formula  symmetry  case  method  result  experimental value
WC-type molybdenum mononitride  P-6m2  -  the RPA on formation and cohesion (on PBEsol's orbitals)  cohesive energy by the RPA 5.90 eV per atom; formation energy by the RPA -0.28 eV per atom  MoN (phase not stated): formation enthalpy -17 kcal/mol, or -0.369 eV/atom
Th2TiGeO8  I-4m2  -  r2SCAN  computed least direct gap 4.72 eV  -
ScWO4  Pmc2_1  -  r2SCAN+U  spin polarisation of a current along its best direction 0.0 %; largest altermagnetic splitting 0.00 eV; mean altermagnetic splitting 0.000 eV; lead of the best altermagnetic order over the best other -0.3 meV per magnetic atom  -
Rb2MnPdF6  P4/mmm  transition: Néel  PBE force theorem  Curie-Weiss temperature by the force theorem -259 K; magnon bandwidth by the force theorem 412 meV; magnon speed by the force theorem 33.1 km/s  -
LaYTi2O6  P2_1/m  -  r2SCAN  net magnetic moment 0.00 μB per atom  -
K2LuTe2Cl  P6_3/mmc  -  r2SCAN+rVV10  formation energy -1.79 eV per atom  -
NiInCl3  Pm-3m  -  r2SCAN+U+rVV10 fit to orders  magnon bandwidth by the fit to orders 137 meV; Curie-Weiss temperature by the fit to orders -633 K; magnon speed by the fit to orders 57.3 km/s  -
Tl3HgNbO5  Cm  -  r2SCAN+rVV10  volume 17.3 Å³ per atom  -
Nb(BO3)(TeO3)  P-1  -  HSE06  net magnetic moment 0.00 μB per atom  -
KMnIn2Cl5  P4/mmm  -  r2SCAN+rVV10  largest atomic moment 4.30 μB; magnetisation 0.00 T; lead of parallel spins over the best other order -73 meV per magnetic atom  -
HoMn6GaGe5  Cmm2  -  r2SCAN  volume 15.4 Å³ per atom  -
CoBe5  F-43m  -  PBE  net magnetic moment 0.00 μB per atom  -
CuCoO(AsO4)  C2/c  -  r2SCAN  largest altermagnetic splitting 0.40 eV; mean altermagnetic splitting 0.060 eV; lead of the best altermagnetic order over the best other 4.7 meV per magnetic atom  -
VPoCl6  R3  -  r2SCAN+U  largest atomic moment 2.50 μB; magnetisation 0.00 T; lead of parallel spins over the best other order -1 meV per magnetic atom  -
VMo2S4  C2/m  -  r2SCAN  volume 16.5 Å³ per atom  volume 16.03 Å³/atom (diffraction)
6H-BaFeO3  P63/mmc  -  r2SCAN+U  net magnetic moment 0.00 μB per atom  BaFeO3 (cubic perovskite, Pm-3m): saturation moment per atom 0.7 μB (powder, in a saturating field, magnetisation)
BaIn2Ge2  Pnma  -  r2SCAN  density 5.98 g/cm³; energy above competing phases 8 meV/atom; cohesive energy 3.36 eV/atom; states at Fermi level 0.09 per eV per atom  -
potassium lutetium sulfide (KLuS2)  R-3m  -  r2SCAN  volume 24.7 Å³ per atom  volume 24.61 Å³/atom (301 K, diffraction)
Cr2VO7  P-1  -  r2SCAN+U  swelling on filling with Li -0.9 %; mean voltage on filling with Li 3.21 V; mean binding energy of Li in the voids 3.21 eV per atom; Li atoms taken up per formula unit 1; energy above rivals once filled with Li 70 meV per atom  -
Fe3Co2Si3  P63/mcm  -  PBE  net magnetic moment 0.74 μB per atom  -
TlRuF6  R-3  -  r2SCAN+rVV10  net magnetic moment 0.00 μB per atom  -
Na4SI2  I4/mmm  -  HSEsol  formation energy -1.26 eV per atom  -
CsMn2AsPo  I4mm  transition: Néel  r2SCAN+rVV10 fit to orders, mean field  mean-field Néel temperature by the fit to orders 1112 K  -
CDA (CsH2AsO4)  Fdd2  -  r2SCAN+rVV10  density 3.67 g/cm³; energy above competing phases -18 meV/atom; cohesive energy 3.99 eV/atom  CsH2AsO4 (I-42d): density 3.53 g/cm³ (single crystal)